Computed values

According to r²SCAN, Hf2PdS4 in #12 has a calculated energy band gap of 0.64 eV.

According to HSE, RbLiO in I41/acd has a calculated energy band gap of 3.74 eV.

According to HSE, Ti4GeO10 in #88 has a calculated energy band gap of 4.14 eV.

At the HSE level, Cs7SbTe2 in #36 shows a calculated energy band gap of 0.47 eV.

According to HSE, C3H3N3S3 in #2 has a calculated energy band gap of 3.00 eV.

At the r²SCAN level, AcCuSe2 in P21/c shows a calculated energy band gap of 1.21 eV.

At the GW (G0W0 from r2SCAN) level, BeB2C2 in #164 shows a calculated energy band gap of 2.26 eV.

Measurements on AgFeO2 (3-layer polytype, R-3m) find an optical gap of 1.82 eV (powder, diffuse reflectance). According to HSE, AgFeO2 in Pna21 has a calculated energy band gap of 2.14 eV.

At the HSE level, SiHSeF in #6 shows a calculated energy band gap of 4.36 eV.

At the r2SCAN+U+rVV10 level, VTiO4 in #12 shows a calculated energy band gap of 1.21 eV.

According to r²SCAN, LiCuAl in Imma has a calculated energy band gap of 0.00 eV.

According to DD-RSH-CAM with spin-orbit coupling, ordered CdSe0.25S0.75 in #139 has a calculated energy band gap of 1.11 eV.

As measured, NaSbO3 (R-3) has a band gap of 3.6 eV (ilmenite). At the HSE level, ilmenite NaSbO3 in #148 shows a calculated energy band gap of 4.75 eV.

At the r2SCAN0 level, CrCa7Sr8O16 in #8 shows a calculated energy band gap of 4.19 eV.

At the r²SCAN level, Mn4Sr3Tl2O12 in #12 shows a calculated energy band gap of 1.78 eV.

At the DD-RSH-CAM with spin-orbit coupling level, Tl3CsF4 in #129 shows a calculated energy band gap of 4.98 eV.

At the r²SCAN level, CuGeP14 in #2 shows a calculated energy band gap of 1.38 eV.

At the HSE level, AlBeMgAgTe4 in #82 shows a calculated energy band gap of 2.82 eV.

According to HSE, Ti3PbO7 in #11 has a calculated energy band gap of 3.41 eV.

As measured, PdK2C2 (P-3m1) has an optical gap of 2.55 eV (at the absorption edge's inflection point, at an unstated temperature, by diffuse reflectance, on a powder). At the evGW0 level, PdK2C2 in #164 shows a calculated energy band gap of 2.70 eV.

When GeSe (Pnma) is measured, the band gap is 1.2 eV (optical). According to HSE, rhombohedral GeSe has a calculated energy band gap of 0.52 eV.

At the HSE level, Ga7P7H3Cl3 in Cm shows a calculated energy band gap of 2.77 eV.

At the HSE level, Re2O7 in #36 shows a calculated energy band gap of 3.32 eV.

According to HSE, La4Pd2ThTe8 in P2 has a calculated energy band gap of 1.47 eV.